Calculated properties

Task: estimate the RPBE result for rhombohedral AlScN2 (R-3m).
Answer: mean atomic volume 10 Å^3/atom

Q: What does WC give for a sheet of MnBi2S4?
A: The total magnetic moment per atom is 0.7 μB per atom.

Q: What does revPBE give for Ag?
A: The D(E) averaged from about 0.2 eV below to about 0.2 eV above E_F is 0.276 states/eV per atom, the average band velocity magnitude at E_F is 14.05 10⁵ m/s, the G_H is 26.54 GPa, the Young's modulus E in the Hill approximation is 71.85 GPa, the second-order elastic constant C11 is 97.38 GPa and the second-order elastic constant C12 is 74.12 GPa.
Experiment gives Ag (Fm-3m) a shear modulus of 30.3 GPa (fcc), a Young's modulus of 83 GPa (bulk reference value), a C11 of 122 GPa (cubic, 298 K) and a C12 of 92 GPa (cubic, 298 K).

Task: estimate the PET-OMAD-S (machine-learned potential) result for trigonal MgGeN2 (P3m1).
Answer: G_H 63.09 GPa, Young's modulus E in the Hill approximation 164.0 GPa, second-order elastic constant C11 233.3 GPa, second-order elastic constant C12 110.1 GPa, second-order elastic constant C13 59.52 GPa and second-order elastic constant C33 302.7 GPa

Task: estimate the PBE result for SnBi (Cmce).
Answer: D(E) averaged from about 0.2 eV below to about 0.2 eV above E_F 0.556 states/eV per atom

Task: estimate the r2SCAN result for NaHSeO4 (P21/c).
Answer: mean atomic volume 13 Å^3/atom
In the lab, it shows a volume of 13.01 Å³/atom (diffraction).

Q: What does PBE give for orthorhombic In2Ni9Au (Cmmm) (at 6 gigapascals)?
A: The D(E) averaged from about 0.4 eV below to about 0.4 eV above E_F is 1.150 states/eV per atom, the spin polarization near E_F is -36.72 % and the largest local spin magnetic moment μ_spin is 0.354 Bohr magnetons.

Task: estimate the PBE+D3(BJ) result for Se (P3121) (remark: without LO-TO splitting).
Answer: ω_max(Γ) 203 cm-1
In the lab, it shows a highest zone-centre phonon of 237 cm⁻¹ (trigonal selenium, single crystal, A1, Raman).

Task: estimate the PBEsol result for tetragonal Ga5CuS8 (P-42m).
Answer: E_f -0.7 eV/atom

Q: What does SevenNet-l3i5 (machine-learned potential) give for B2 NiSi?
A: The second-order elastic constant C11 is 160.6 GPa, the second-order elastic constant C12 is 205.8 GPa and the second-order elastic constant C44 is 41.35 GPa.

Task: estimate the SevenNet-l3i5+D3(BJ) (machine-learned potential) result for Sc3InN4 (C2/m) (-0.8% biaxial strain in the (100) plane).
Answer: mean atomic volume 11 Å^3/atom

Q: What does r2SCAN give for orthorhombic MnTl2Ge2O6 (Fdd2)?
A: The largest local spin magnetic moment μ_spin is 4.450 Bohr magnetons.

Q: What does PBEsol+D3 give for cubic K6NCl3 (Fm-3m) (remark: without LO-TO splitting)?
A: The ω_max(Γ) is 349 cm-1.

Task: estimate the PET-MAD-S 1.6 (machine-learned potential) result for monoclinic AlYN2 (C2/m).
Answer: E_f -1.4 eV/atom

Q: What does PBEsol give for rhombohedral Sn2Cu3Au3 (R-3m)?
A: The D(E) averaged from about 0.2 eV below to about 0.2 eV above E_F is 0.266 states/eV per atom.

Q: What does PBE give for tetragonal TiSrN2 (P4/nmm)?
A: The G_H is 51.13 GPa, the Young's modulus E in the Hill approximation is 134.5 GPa, the second-order elastic constant C11 is 180.5 GPa, the second-order elastic constant C12 is 150.2 GPa and the second-order elastic constant C13 is 66.78 GPa.

Task: estimate the PBE result for cubic Ga6Co7Ge2 (Fd-3m).
Answer: E_f -0.2 eV/atom

Q: What does PBE give for orthorhombic Sn2Li3Pt3 (Pmm2)?
A: The E_f is -0.5 eV/atom.

Task: estimate the PBE result for monoclinic Zn3MgO4 (Pm) (at 2 gigapascals).
Answer: calculated smallest valence-to-conduction band gap at the same k-point 1.281 eV
Measurements on Zn3MgO4 (alloy, P63mc) find a band gap of 3.83 eV (film, optical absorption).

Q: What does r²SCAN+rVV10 give for monoclinic Mo3WTe8 (Pm) (+2% (001) biaxial strain, out-of-plane dimension fixed)?
A: The calculated E_g is 0.0 eV.

Q: What does PBE give for monoclinic GeSiO4 (P2_1)?
A: The E_f is -2.2 eV/atom.

Q: What does optB88-vdW give for Ga2Al2PAs3 (P-4m2)?
A: The calculated E_g is 1.2 eV.

Task: estimate the PBE result for monoclinic Sn2NiCu3Ag2 (Pm) ((100)-plane biaxial strain: -3%).
Answer: D(E) averaged from about 0.2 eV below to about 0.2 eV above E_F 0.354 states/eV per atom and average in-plane normal stress (+ tensile, − compressive) -2.640 GPa

Q: What does PET-OMat-S (machine-learned potential) give for FeZn13 (C2/m) (+3% shear strain between [100] and [010])?
A: The energy relative to the unstrained structure is 1.861 meV atom⁻¹ and the shear stress σ_s is 1.381 GPa.